Computed values

CaCdSn2O6 in R3 / DFT-r2SCAN / volume per atom 13.3 Å³/atom
η-AuSn4 in Ccce / SevenNet-0 (machine-learned potential) / volume per atom 26.5 Å³/atom; vs experimental value: AuSn4 (Aea2): volume = 24.84 Å³/atom (diffraction)